DFT results

cubic PdMg$_{3}$ (Pm$\bar{3}$m); PET-OMat-S (machine-learned potential); volume: 18.6 Å³/atom; vs lab value: PdMg3 (P63cm): volume = 19.39 Å³/atom (293 K, diffraction)
orthorhombic PbGeSi (Imma); RPBE; formation energy: 0.27 eV/atom
monoclinic Cd$_{3}$ZnS$_{3}$Se (Pm); GLLB-SC; mean electron effective mass: 0.15 m_e
monoclinic NaAgCuF$_{4}$ (Pc); LDA; shortest distance from F to its first shell of neighbours: 1.888 Å; longest distance from F to its first shell of neighbours: 1.907 Å
Pb4SSeTe2 (Pm), at 0.5 GPa; PBE (remark: doubtful); mean electron effective mass: 0.47 m_e
orthorhombic Hf$_{2}$Ag (Cmcm); PET-OMat-S (machine-learned potential); bulk modulus: 104 GPa
trigonal RbAgI$_{2}$ (P$\bar{3}$m1), at the lattice parameters of RbAgBr$_{2}$; HSE06+D3(BJ); calculated smallest direct gap: 3.829 eV
CuPt-ordered GaAlAs2 (R3m), -0.75% uniaxial strain along [0001]; PBEsol; volume: 22.9 Å³/atom
monoclinic BiSb$_{3}$Se$_{3}$Te$_{3}$ (Cm); PBE+D3(BJ); volume: 29.1 Å³/atom
trigonal Ge$_{7}$C (P3m1); TPSS (remark: doubtful: it includes the strain energy of another functional's geometry); formation energy: 0.33 eV/atom
SnGeSi4 (Imm2); PW91; calculated band gap: 0.30 eV
Cs2CdSe2O6 (R-3m), +0.75% biaxial strain in the (10-10) plane; HSE06@PBE; calculated smallest direct gap: 5.737 eV